First-principles data

According to MACE-MPA-0 (machine-learned potential), MgLu2B6 (space group P6/mmm) (P6/mmm site ordering, fraction of unlike pairs = 67%) has a volume of 10.5 Å³/atom.
At the DFT-PBEsol level, HfNi4S4 (space group I-42m) (+1% equibiaxial strain in (110), other strain components zero) shows a density of states within about 0.2 eV of the Fermi level of 0.845 states/eV per atom, an energy relative to the unstrained cell of 2.603 meV/atom and a mean in-plane stress, positive in tension of 2.471 GPa.
According to DFT-PBEsol, In2Al5P3As4 (space group R3m) (pressurized to 4 GPa) has a hole mass (harmonic mean over directions) of 0.258 m_e.
At the DFT (r2SCAN) level, Pt2Ni2CuRu3 (space group I4mm) shows a lattice constant a of 3.782 Å, a lattice constant c of 14.58 Å, a density of 13.92 g/cm³ and a mean distance to the nearest neighbour of 2.571 Å.
According to PET-OMat-S (machine-learned potential), Cu3Te6BrCl2 (space group P1) has a bulk modulus of 19 GPa.
According to DFT-PBEsol, Sn3Ge2Si7 (space group P3m1) (-1% biaxial strain in the (11-20) plane) has a volume of 23.5 Å³/atom.
At the mBEEF level, wolframite InTaO4 (+2% (010) biaxial strain) (remark: doubtful) shows a hole mass (harmonic mean over directions) of 4.205 m_e.
At the MACE-MPA-0 (machine-learned potential) level, CaCu2O3 (space group Cmmm) shows a formation energy of -1.49 eV/atom.
At the rev-vdW-DF2 level, rhombohedral S (pressurized to 1 GPa) shows a calculated smallest direct gap of 1.842 eV.
According to N12, InGaAsSb (space group Pmmn) (remark: doubtful) has a density of states within about 0.2 eV of the Fermi level of 0.334 states/eV per atom.
According to r2SCAN+D4, C6H2B2Cl2S4 (space group P-1) (pressurized to 2 GPa) has an electron effective mass of 1.24 m_e.
According to DFT-PBEsol, MgCdGe2P3As (space group P1) has a formation energy of -0.18 eV/atom.
According to optB88-vdW, Zr2TiS6 (space group P-31c) (remark: doubtful: it includes the strain energy of another functional's geometry) has a formation energy of -1.86 eV/atom.
At the rev-vdW-DF2 level, BiAs2InSe2Te4 (space group Pm) (+3% (001) biaxial strain) shows a calculated band gap of 0.00 eV.
According to DFT-PBEsol, Sr6SnO8 (space group Fm-3m) has a formation energy of -2.66 eV/atom.
According to DFT (r2SCAN), MnNi5Cu2 (space group I4/mmm) (pressurized to 12 GPa) has a magnetic moment of 0.78 μB/atom.
According to hybrid DFT (HSE06), Cr2Cu2SbS6 (space group C2/m) (two-up, one-down spin sequence) has a largest spin moment on one atom of 2.720 μB.
At the N12 level, Sc5Co4Pd (space group P4/mmm) (-1% biaxial strain in the (001) plane) (remark: doubtful) shows an energy relative to the unstrained cell of 2.107 meV/atom.
At the DFT-PBEsol level, Ba4Ni (space group Fdd2) shows a formation energy of 0.00 eV/atom.
According to BLYP, BaPtCdGa2 (space group I-4m2) has a volume of 25.6 Å³/atom.
According to AM05, Nb2As2P (space group Cm) has a calculated band gap of 0.00 eV.
According to SevenNet-l3i5 (machine-learned potential), Mn5RuFe4 (space group P4/mmm) (remark: doubtful: it relaxed to a cell whose proportions differ from the given one's by over 8%) has an elastic constant C44 of 146.2 GPa and a Poisson's ratio (Hill average) of 0.334.
According to DFT-PBEsol, PtF4 (space group I41md) has a volume of 13.0 Å³/atom. When PtF4 (Fdd2) is measured, the volume is 12.71 Å³/atom (293 K, diffraction).
According to DFT (r2SCAN), Ba2CuWO6 (space group I4/mmm) has a volume of 13.5 Å³/atom. Measurements on Ba2CuWO6 (I4/m) find a volume of 13.37 Å³/atom (diffraction).